DFT results

crystal  space group  system  theory  remark  result  measured
TiS3  #11  Li_S defect (site 3 of 3), substituted fraction x = 1/24  DD-r2SCANH  doubtful: a hybrid seldom loses a moment, so this one has probably kept a false state from its start  theoretical largest gap near E_F 0.671 eV; theoretical E_LUMO − E_HOMO 0.000 eV; net spin magnetisation per cell 0.000 μ_B; highest spin magnetic moment among all atomic sites 0.366 μ_B  undoped TiS3 (P21/m): band gap = 1.3 eV
BaO8Cl2  #70  -  PBEsol+D3(BJ)  -  theoretical largest gap near E_F 5.777 eV; theoretical E_LUMO − E_HOMO 5.777 eV  -
chalcopyrite CdSiAs2  I-42d  Mo substituting for Cd, 1 in 8  HSE06  doubtful  theoretical largest gap near E_F 1.007 eV  undoped CdSiAs2 (I-42d): band gap = 1.6 eV
PbCdBr2I2  C2/m  neutral Br-on-I antisite, 36-atom cell  B3PW91  -  theoretical largest gap near E_F 3.778 eV; theoretical E_LUMO − E_HOMO 3.778 eV  -
CuCNS  P63mc  Pb substituting for Cu, 1 in 8  HSE06  -  theoretical largest gap near E_F 1.373 eV; theoretical E_LUMO − E_HOMO 1.223 eV; net spin magnetisation per cell 1 μ_B; highest spin magnetic moment among all atomic sites 0.304 μ_B  undoped CuCNS (P63mc): band gap = 3.6 eV
pyrite-type GeN2  #205  Mg_Ge defect, Mg doping level: 6.25%  HSE06  -  theoretical largest gap near E_F 3.486 eV; theoretical E_LUMO − E_HOMO 0.000 eV  -
BePbZn6S8  #8  -  r2SCAN+rVV10  -  theoretical largest gap near E_F 1.080 eV; theoretical E_LUMO − E_HOMO 1.080 eV  -
LaCuS2  #14  As_S defect (3-fold site), substituted fraction x = 1/16  HSE06  -  theoretical largest gap near E_F 1.073 eV; theoretical E_LUMO − E_HOMO 0.652 eV; net spin magnetisation per cell 1 μ_B; highest spin magnetic moment among all atomic sites 0.287 μ_B  -
monoclinic Ag2CO3  -  Se_C defect, Se doping level: 25%  DD-r2SCANH  -  theoretical largest gap near E_F 3.038 eV; theoretical E_LUMO − E_HOMO 3.038 eV  undoped Ag2CO3 (monoclinic, P21/m): band gap = 2.5 eV
Rb3NbSe3Te  R3m  neutral Nb vacancy, 32-atom cell  HISS  -  theoretical largest gap near E_F 1.442 eV; theoretical E_LUMO − E_HOMO 1.442 eV; net spin magnetisation per cell 1 μ_B; highest spin magnetic moment among all atomic sites 0.415 μ_B  -
Sn2TiO4  #135  -  HSE06  -  theoretical largest gap near E_F 1.909 eV; theoretical E_LUMO − E_HOMO 1.909 eV  band gap = 1.5 eV (powder, surface photovoltage spectroscopy)
SrAgBiSe3  #11  -  GW (G0W0 from r2SCAN)  -  theoretical largest gap near E_F 1.528 eV; theoretical E_LUMO − E_HOMO 1.528 eV  -
Sr2GeO4  #14  Se_O defect (site 1 of 4), substituted fraction x = 1/16  HSE06  -  theoretical largest gap near E_F 4.535 eV; theoretical E_LUMO − E_HOMO 4.535 eV  -
Al4NP2As  #25  -  r2SCAN0  -  theoretical largest gap near E_F 2.432 eV; theoretical E_LUMO − E_HOMO 2.432 eV  -
HfS3  #11  Mg_Hf defect, Mg doping level: 12.5%  vdW-DF-cx  doubtful: the cells may be in different spin or electronic states, so their differences needn't come from the stated change  theoretical largest gap near E_F 0.835 eV; theoretical E_LUMO − E_HOMO 0.062 eV  undoped HfS3 (monoclinic P2_1/m, P21/m): band gap = 2.45 eV (single crystal, UV-VIS absorption)
HfMo2O8  -  neutral V_Mo defect in a sheet, calculated in a cell of 33 atoms  TASK  -  theoretical largest gap near E_F 2.341 eV; theoretical E_LUMO − E_HOMO 1.235 eV  -
ScSb3Se3Te3  #8  Bi_Sb defect (site 2 of 3), substituted fraction x = 1/9  LDA  -  theoretical largest gap near E_F 0.339 eV; theoretical E_LUMO − E_HOMO 0.339 eV  -
LN-type ZnSnO3  -  W_Zn defect, substituted fraction x = 1/8  HSE12s  doubtful: the moment doesn't fit the electron count, so bands are partly filled on this k-mesh  theoretical largest gap near E_F 3.217 eV; theoretical E_LUMO − E_HOMO 0.000 eV; net spin magnetisation per cell 3 μ_B; highest spin magnetic moment among all atomic sites 1.695 μ_B  undoped ZnSnO3 (R3c): band gap = 3.4 eV
CsFeF4  #129  -  r²SCAN  not the ground state  theoretical largest gap near E_F 1.253 eV  -
Ag2AsOF5  #44  N_O defect, substituted fraction x = 1/4  HISS  -  theoretical largest gap near E_F 3.533 eV; theoretical E_LUMO − E_HOMO 3.533 eV; net spin magnetisation per cell 1 μ_B; highest spin magnetic moment among all atomic sites 0.701 μ_B  -
alpha-SrSiO3  #15  Sc_Sr defect (site 1 of 2), substituted fraction x = 1/6  r2SCANh  -  theoretical largest gap near E_F 5.266 eV; theoretical E_LUMO − E_HOMO 0.881 eV; net spin magnetisation per cell 1 μ_B; highest spin magnetic moment among all atomic sites 0.620 μ_B  -
alpha-NiMoO4  -  Ga_Ni defect (site 1 of 2), substituted fraction x = 1/4  LDA+SOC  -  theoretical largest gap near E_F 0.527 eV; theoretical E_LUMO − E_HOMO 0.000 eV  undoped NiMoO4 (monoclinic alpha-NiMoO4, C2/m): band gap = 2.35 eV (powder, UV-Vis absorption)
CaZrTi2O7  #5  N_O defect (site 3 of 4), substituted fraction x = 1/21  HSE06  -  theoretical largest gap near E_F 2.462 eV; theoretical E_LUMO − E_HOMO 2.462 eV; net spin magnetisation per cell 1 μ_B; highest spin magnetic moment among all atomic sites 0.667 μ_B  -
Ga8Te3SeS4  #1  neutral S_Te defect (site 3 of 3), calculated in a cell of 32 atoms  PBE0-1/3  -  theoretical largest gap near E_F 2.534 eV; theoretical E_LUMO − E_HOMO 2.534 eV  -